Simulation summary

* Al2B3N5 [No. 119], at 2 gigapascals: r²SCAN mean atomic volume 8 Å^3/atom
* Ca3YLu2Ni6 [No. 65]: PET-OMat-S (machine-learned potential) polycrystalline shear modulus in the Voigt-Reuss-Hill approximation 28.11 GPa, polycrystalline Young's modulus (Hill) 72.93 GPa, νH 0.297, speed of sound (longitudinal, polycrystalline) 3.868 km s⁻¹, polycrystalline shear wave velocity 2.078 km s⁻¹, Debye temperature from elastic constants 257.2 K
* Cd2HgZnSe4 [Amm2]: PBEsol lowest optical phonon frequency at Γ (imaginary shown as negative) 20.61 1/cm, Tr(κL)/3 at 300 K 1.739 W m-1 K-1, mean κ_lat of the monoisotopic crystal at T = 300 K 1.754 W m-1 K-1
* Ag8CuNi [No. 65]: HSE12s mean atomic volume 16 Å^3/atom
* Cu3O [P6322], on the lattice of Cu3N: HSE06 lowest optical phonon frequency at Γ (imaginary shown as negative) -108.7 1/cm
* InAsSnS [No. 160]: PET-OMat-S (machine-learned potential) elastic stiffness constant C44 19.57 GPa, νH 0.290, speed of sound (longitudinal, polycrystalline) 3.121 km s⁻¹, polycrystalline shear wave velocity 1.698 km s⁻¹, Debye temperature from elastic constants 184.2 K
* V2CuPd5 [No. 139]: r²SCAN+SOC theoretical Eg 0.0 eV
* Ti2Ag [No. 139], -0.5% [001] uniaxial strain: TM mean atomic volume 17 Å^3/atom
* Ta2AgPdAl2 [No. 12], at the lattice parameters of Ta2CuPdAl2: HSE06 electronic density of states near the Fermi level (within about 0.2 eV) 0.444 states/eV per atom
* SnTaNbO6 [No. 8], -1% biaxial strain parallel to (001): Hartree-Fock (remark: doubtful: it relaxed to a cell whose proportions differ from the given one's by over 8%) mean atomic volume 17 Å^3/atom
* PtCoZnGa [No. 216]: HSE03 (remark: not the ground state) electronic density of states near the Fermi level (within about 0.2 eV) 0.278 states/eV per atom, degree of spin polarisation around EF -10.31 %, max. atomic spin moment ms 1.848 μB
* MgO [Fm-3m]: r²SCAN+D4 mean atomic volume 9 Å^3/atom [measured: volume = 9.35 Å³/atom (300 K, diffraction)]
* Pb3Se2Te [No. 164]: LDA mean atomic volume 29 Å^3/atom
* LiLuSi2O6 [No. 148]: LDA orientationally averaged effective hole mass (harmonic average) 1.636 m₀
* TaVPt6 [No. 65], +2.4% biaxial strain parallel to (001): r²SCAN a-axis length 5.654 Å, length of lattice vector b 8.166 Å, length of lattice vector c 5.440 Å, density 18.54 g cm⁻³, mean nearest-neighbour (NN) spacing 2.712 Å, shortest Pt–neighbor distance in the first coordination shell 2.704 Å
* MgZn2Cd3Se3Te3 [No. 8]: r²SCAN me* 0.13 m₀
* In4AlAs5 [No. 119]: PBEsol (remark: without LO-TO splitting) maximum zone-center phonon frequency (no LO-TO splitting) 338 1/cm
* Sc2HfInC [P4/mmm]: PET-OMAD-S (machine-learned potential) (remark: without LO-TO splitting) maximum zone-center phonon frequency (no LO-TO splitting) 529 1/cm
* MoGaSb [No. 107]: AM05 E_form -0.1 eV per atom
* Li2PbGeS4 [I-42m], +1.2% uniaxial strain along [001]: PBEsol lowest optical phonon frequency at Γ (imaginary shown as negative) 38.53 1/cm, mean clamped-ion dielectric constant 7.856, n∞ (orientational average) 2.803, birefringence (ne − no) 0.019
* Mg4SiGeO8 [No. 156]: PET-OMat-S+D3(BJ) (machine-learned potential) mean atomic volume 11 Å^3/atom
* YSc2InN4 [Cmmm], -0.5% biaxial strain in the (001) plane: PBEsol strain energy per atom 0.866 meV atom⁻¹, average in-plane stress (tensile positive) -2.050 GPa
* TaRuAs [No. 216]: r²SCAN E_form -0.5 eV per atom
* GaIn4P2As3 [No. 119]: r²SCAN mean atomic volume 26 Å^3/atom